Computed values

Within DFT (r2SCAN), rutile-type MgH$_{2}$ (at 1.5 GPa) is found to have a mean atomic volume of 10 A^3/atom. As measured, MgH2 (P42/mnm) at ambient pressure has a volume of 10.27 Å³/atom (diffraction).
MoP [P$\bar{6}$m2] (+1.6% uniaxial strain along [1-100]) was studied in PET-MAD-S 1.6 (machine-learned potential), where its mean atomic volume equals 15 A^3/atom. When unstrained MoP (P-6m2) is measured, the volume is 14.35 Å³/atom (diffraction).
MgSc$_{2}$Rh [P4mm] (at 6 GPa) was studied in hybrid DFT (HSE06), where its mean atomic volume equals 19 A^3/atom.
CoAlO$_{3}$ [R$\bar{3}$] was studied in DFT (r2SCAN), where its mean atomic volume equals 9 A^3/atom.
HfGeSi$_{2}$O$_{8}$ [Immm] was studied in PET-OMAD-S (machine-learned potential), where its mean atomic volume equals 9 A^3/atom.
Within r2SCAN+rVV10, ordered Mg$_{0.4}$Zn$_{0.6}$O [Cm] is found to have a mean atomic volume of 12 A^3/atom.
Within hybrid DFT (HSE06), NaLiHgF$_{6}$ [P312] is found to have a mean atomic volume of 14 A^3/atom.
NiAgSn [I4/mmm] was studied in DFT-LDA, where its mean atomic volume equals 17 A^3/atom.
Within HISS, Sc$_{5}$Co$_{4}$Ni [P4/mmm] (+1.6% uniaxial strain along [100]) is found to have a mean atomic volume of 17 A^3/atom.
BaLaPt$_{2}$Bi$_{2}$ [P$\bar{3}$m1] was studied in DFT (PBEsol), where its mean atomic volume equals 28 A^3/atom.
Within hybrid DFT (HSE06), HfOTe [P4/nmm] is found to have a mean atomic volume of 20 A^3/atom.
MgZn5O6 [P-3m1] (at 6 GPa) was studied in DFT (PBEsol), where its mean atomic volume equals 9 A^3/atom.
α-SrSiO3 [C2/c] (+2.4% biaxial strain in the (001) plane) was studied in DFT (r2SCAN), where its mean atomic volume equals 15 A^3/atom. As measured, unstrained SrSiO3 (C2/c) has a volume of 14.87 Å³/atom (293 K, diffraction).
Within hybrid DFT (HSE06), MgNiTh$_{2}$N$_{4}$ [Pmm2] is found to have a mean atomic volume of 15 A^3/atom.
Mg$_{4}$Hg$_{2}$Te$_{3}$S$_{3}$ [P1] was studied in DFT (r2SCAN), where its mean atomic volume equals 29 A^3/atom.
MgCd2Te3 [Cmc21] (-2.25% uniaxial strain along [001]) was studied in TM, where its mean atomic volume equals 34 A^3/atom.